Calculations on Cs$_{4}$In$_{4}$PoTe$_{3}$ (space group I4mm, #107) with r²SCAN (remark: without LO-TO splitting) yield a highest zone-center phonon frequency of 103 cm⁻¹.
With r²SCAN, we obtain for CdMnCr4Se8 (space group F-43m) (remark: without LO-TO splitting) a highest zone-center phonon frequency of 290 cm⁻¹.
Calculations on CuAl$_{5}$ (space group I4/mcm, #140) with GGA-PBEsol (remark: without LO-TO splitting) yield a highest zone-center phonon frequency of 372 cm⁻¹.
With GGA-PBEsol, we obtain for Co$_{2}$FeAl (space group Fm$\bar{3}$m, #225) (uniaxial strain ε = +1.5% along [111]) (remark: without LO-TO splitting) a highest zone-center phonon frequency of 362 cm⁻¹.
With r²SCAN, we obtain for TaMo4 (space group I4/m) (+2.4% biaxial strain in the (001) plane) (remark: without LO-TO splitting) a highest zone-center phonon frequency of 244 cm⁻¹.
With GGA-PBEsol, we obtain for LiHg$_{2}$BSe$_{4}$ (space group I$\bar{4}$, #82) (under biaxial strain of +1.5% in the (001) plane) (remark: without LO-TO splitting) a highest zone-center phonon frequency of 562 cm⁻¹.
With SevenNet-0 (machine-learned potential), we obtain for Ca$_{4}$Au$_{4}$BiSb$_{3}$ (space group P$\bar{4}$3m, #215) (remark: without LO-TO splitting) a highest zone-center phonon frequency of 154 cm⁻¹.
With MACE-MPA-0 (machine-learned potential), we obtain for RuCu4Al3 (space group P3m1) (remark: without LO-TO splitting) a highest zone-center phonon frequency of 314 cm⁻¹.
With r²SCAN, we obtain for CrVO4-type InPO$_{4}$ (remark: without LO-TO splitting) a highest zone-center phonon frequency of 1167 cm⁻¹.
With SevenNet-l3i5 (machine-learned potential), we obtain for Ca$_{2}$AuZn$_{6}$ (space group P$\bar{3}$m1, #164) (remark: without LO-TO splitting) a highest zone-center phonon frequency of 169 cm⁻¹.
Calculations on Co6Zn3Si2Ge (space group Cmmm) (+2% biaxial strain in the (001) plane, other dimensions held) with GGA-PBEsol (remark: without LO-TO splitting) yield a highest zone-center phonon frequency of 354 cm⁻¹.
Calculations on Y4AsSbBi2 (space group P2/m) with GGA-PBEsol (remark: without LO-TO splitting) yield a highest zone-center phonon frequency of 186 cm⁻¹.
With PET-MAD-S 1.6 (machine-learned potential), we obtain for NaCuZnSnSe$_{4}$ (space group I$\bar{4}$, #82) (remark: without LO-TO splitting) a highest zone-center phonon frequency of 224 cm⁻¹.
With GGA-PBEsol, we obtain for HfZrMn4 (space group F-43m) (-1% uniaxial strain along [110]) (remark: without LO-TO splitting) a highest zone-center phonon frequency of 333 cm⁻¹.
Calculations on Cd3Sn2Se2Te3 (space group R3m) (on the lattice of Pb3Sn2Se2Te3) with GGA-PBEsol (remark: without LO-TO splitting) yield a highest zone-center phonon frequency of 137 cm⁻¹.
With PET-OMAD-S (machine-learned potential), we obtain for ordered In$_{0.2}$Ga$_{0.8}$Sb (space group Imm2, #44) (remark: without LO-TO splitting) a highest zone-center phonon frequency of 212 cm⁻¹.
With HSE, we obtain for InAl$_{5}$As$_{3}$Sb$_{3}$ (space group P3m1, #156) (under biaxial strain of -1.5% in the (11$\bar{2}$0) plane) (remark: without LO-TO splitting) a highest zone-center phonon frequency of 385 cm⁻¹.
Calculations on ScSiTe$_{3}$ (space group P$\bar{3}$1m, #162) with r²SCAN+D3(BJ) (remark: without LO-TO splitting) yield a highest zone-center phonon frequency of 520 cm⁻¹.
Calculations on CaZnLaAg (space group P4mm, #99) with HSE (remark: without LO-TO splitting) yield a highest zone-center phonon frequency of 160 cm⁻¹.
With r²SCAN, we obtain for Co$_{2}$PdPt$_{5}$ (space group I4/mmm, #139) (uniaxial strain ε = +1.2% along [001]) (remark: without LO-TO splitting) a highest zone-center phonon frequency of 233 cm⁻¹.
Calculations on Sb$_{3}$As (space group R$\bar{3}$m, #166) with SevenNet-l3i5 (machine-learned potential) (remark: without LO-TO splitting) yield a highest zone-center phonon frequency of 177 cm⁻¹.
With PET-OMat-S (machine-learned potential), we obtain for Zr$_{2}$VAl$_{3}$ (space group R$\bar{3}$m, #166) (+2.4% axial strain along [0001] at fixed cross-section) (remark: without LO-TO splitting) a highest zone-center phonon frequency of 435 cm⁻¹.
Calculations on MgCd$_{3}$SeTe$_{3}$ (space group P3m1, #156) (uniaxial strain ε = +1.5% along [11$\bar{2}$0]) with PET-MAD-S 1.6 (machine-learned potential) (remark: without LO-TO splitting) yield a highest zone-center phonon frequency of 269 cm⁻¹.
Calculations on LuTaO4 (space group I41/a) with SevenNet-0+D3(BJ) (machine-learned potential) (remark: without LO-TO splitting) yield a highest zone-center phonon frequency of 792 cm⁻¹.
With GGA-PBEsol, we obtain for NbTiSb (space group P4/nmm, #129) (remark: without LO-TO splitting) a highest zone-center phonon frequency of 328 cm⁻¹.
With GAM, we obtain for In$_{2}$Ga$_{2}$BAs$_{5}$ (space group I$\bar{4}$m2, #119) (uniaxial strain ε = +4.5% along [110]) (remark: without LO-TO splitting) a highest zone-center phonon frequency of 494 cm⁻¹.
Experiment gives unstrained CdAl2S4 (I-4) a highest zone-centre phonon of 449 cm⁻¹ (single crystal, Raman scattering). Calculations on CdAl$_{2}$S$_{4}$ (space group R$\bar{3}$m, #166) (constrained to the MgAl$_{2}$S$_{4}$ lattice) with MACE-MPA-0+D3(BJ) (machine-learned potential) (remark: without LO-TO splitting) yield a highest zone-center phonon frequency of 569 cm⁻¹.
With HSE, we obtain for CdZnSeTe (space group I2$_{1}$2$_{1}$2$_{1}$, #24) (under 8 GPa pressure) (remark: without LO-TO splitting) a highest zone-center phonon frequency of 248 cm⁻¹.
Calculations on Ca2MoO5 (space group C2) (at 6 GPa) with r²SCAN (remark: without LO-TO splitting) yield a highest zone-center phonon frequency of 830 cm⁻¹.
Calculations on Al$_{3}$N$_{2}$P (space group Imm2, #44) (under biaxial strain of -0.8% in the (001) plane) with GGA-PBEsol (remark: without LO-TO splitting) yield a highest zone-center phonon frequency of 655 cm⁻¹.
Calculations on ordered PbSe$_{0.8}$Te$_{0.2}$ (space group R$\bar{3}$m, #166) (under 4 GPa pressure) with GGA-PBEsol (remark: without LO-TO splitting) yield a highest zone-center phonon frequency of 158 cm⁻¹.
With PET-OMAD-S (machine-learned potential), we obtain for InTeS (space group Cmcm, #63) (under 3 GPa pressure) (remark: without LO-TO splitting) a highest zone-center phonon frequency of 254 cm⁻¹.